Computed values

WC run on LaYO3 (lanthanum yttrium oxide) [P3m1], -3.6% biaxial strain in the (11-20) plane, other dimensions held finished: calculated band gap = 4.04 eV
r2SCAN+rVV10 run on Sc2InN3 (scandium indium nitride) [Immm], at 4 GPa finished: calculated smallest direct gap = 2.051 eV
PBE0@PBE run on ordered Ga0.5Al0.5N [P4/mmm], +1.6% biaxial strain in the (001) plane, other dimensions held finished: calculated band gap = 2.85 eV
PBEsol run on SnGeTe2 [P4/mmm], +2% biaxial strain in the (100) plane, other dimensions held finished: average nearest-neighbor distance = 3.084 Å, shortest Sn–X distance (X in the first shell) = 3.084 Å, maximum distance from Sn to its first-shell neighbors = 3.122 Å
HSE06@PBE run on HfSnO4 (hafnium tin oxide) [Cmmm], +1.2% uniaxial strain along [001] finished: calculated smallest direct gap = 4.117 eV
RPBE run on ScZnTlC2 (scandium zinc thallium carbide) [P-4m2], at 20 GPa finished: average volume per atom = 14.4 Å^3/atom
r2SCAN run on Ti3Mo [Fm-3m] (remark: doubtful; without LO-TO splitting) finished: maximum zone-center phonon frequency (no LO-TO splitting) = 259 1/cm
PBE run on In4Sb3As [P3m1] (remark: doubtful) finished: density of states within about 0.2 eV of the Fermi energy = 0.042 states/eV per atom
PBE run on α-NaAlH4 finished: average volume per atom = 11.6 Å^3/atom; vs experiment: volume = 11.92 Å³/atom (diffraction)
HSE06@PBE run on ordered In0.5Al0.5Sb [R3m], +2.25% shear strain between [1-100] and [0001] finished: calculated smallest direct gap = 0.747 eV
PBEsol run on RuCo4Ni2 intermetallic [Cm] finished: shortest Ru–X distance (X in the first shell) = 2.483 Å, maximum distance from Ru to its first-shell neighbors = 2.540 Å
SevenNet-l3i5+D3(BJ) (machine-learned potential) run on ordered RuGe0.5Si0.5 [P21], -2% biaxial strain in the (001) plane finished: average volume per atom = 13.4 Å^3/atom
PET-OMAD-S (machine-learned potential) run on NaHZnSiO4 [P212121], +0.75% biaxial strain in the (100) plane finished: strain energy per atom = 0.594 meV/atom, average of the two in-plane principal stresses (tension taken as positive) = 1.061 GPa
HSE06@PBE run on ordered GaTe0.5Se0.5 [P3m1], +1.2% biaxial strain in the (0001) plane (remark: doubtful: the step to a band edge, which was taken from another method's bands, may not hold here) finished: calculated band gap = 0.00 eV; vs experiment: GaTe0.5Se0.5 (alloy, monoclinic, C2/m): band gap = 1.8 eV (nanostructure, photoluminescence)
PET-OMat-S (machine-learned potential) run on EuCO3 [R3m], at 6 GPa finished: average volume per atom = 12.0 Å^3/atom
LDA run on PtMn3 intermetallic [Pm-3m] (remark: not the ground state) finished: magnetic moment per atom = 0.26 μB per atom
PBE run on LuFe6Ge3Si3 [P-6m2], spins alternating (0001) planes finished: density of states within about 0.4 eV of the Fermi energy = 0.741 states/eV per atom, largest on-site spin moment = 1.396 μ_B
PBE run on L12 Pt3In (remark: without LO-TO splitting) finished: maximum zone-center phonon frequency (no LO-TO splitting) = 174 1/cm
LDA (VWN) run on fct PtFe finished: magnetic moment per atom = 1.57 μB per atom; vs experiment: net moment = 1.7 μB/atom
PBE+D3(BJ) run on P [Cmce], +2.4% biaxial strain in the (010) plane, other dimensions held finished: calculated band gap = 0.00 eV; vs experiment: unstrained P (black, Cmce): band gap = 0.31 eV (electrical and photoconductivity measurements)
PET-OMat-S (machine-learned potential) run on TaNbMoC3 (tantalum niobium molybdenum carbide) [Imm2] finished: average volume per atom = 11.1 Å^3/atom
PET-OMat-S (machine-learned potential) run on MnCo4Ni3 intermetallic [P-4m2], -3% biaxial strain in the (100) plane finished: average volume per atom = 10.7 Å^3/atom
PBE run on Mg2CdSbCl3 [P4/mmm], on the lattice of Mg2CdAsCl3 finished: average nearest-neighbor distance = 2.665 Å, average distance from the Sb site to its 6 nearest neighbors = 2.715 Å
PW91 run on BiSb3Te6, sheet (remark: doubtful: it includes the strain energy of another functional's geometry) finished: formation enthalpy = -0.13 eV/atom
LDA run on Ge3Si2C [Imm2], +3% uniaxial strain along [001] finished: maximum distance from C to its first-shell neighbors = 1.882 Å, average lateral strain = -0.866 %
GFN1-xTB (tight binding) run on 6H-SiC [P63mc], +1.6% biaxial strain in the (0001) plane finished: calculated smallest direct gap = 2.962 eV; vs experiment: unstrained SiC (3C, F-43m): smallest direct gap = 6.0 eV (298 K)
PBEsol run on MnCuF4 (manganese copper fluoride) [Cmmm] finished: formation enthalpy = -1.94 eV/atom
r2SCAN run on Be12Co intermetallic [I4/mmm] finished: density of states within about 0.4 eV of the Fermi energy = 0.154 states/eV per atom
PBEsol run on BaSrPdO3 (barium strontium palladium oxide) [Imm2] finished: formation enthalpy = -2.09 eV/atom
r2SCAN run on ordered In2S1.5Se1.5 [R32] (remark: doubtful: the gap is so narrow that the bands may be inverted) finished: directional harmonic mean hole mass ⟨1/mh*⟩⁻¹ = 0.800 m0
r2SCAN run on HfSiO4 [P2] finished: static dielectric constant κ = 5.8; vs experiment: HfSiO4 (I41/amd): static permittivity = 9.71 (powder, LCR meter at 1 MHz)
PET-MAD-S 1.6 (machine-learned potential) run on LiAsSe2 [C2/m], started as P-1 finished: formation enthalpy = -0.63 eV/atom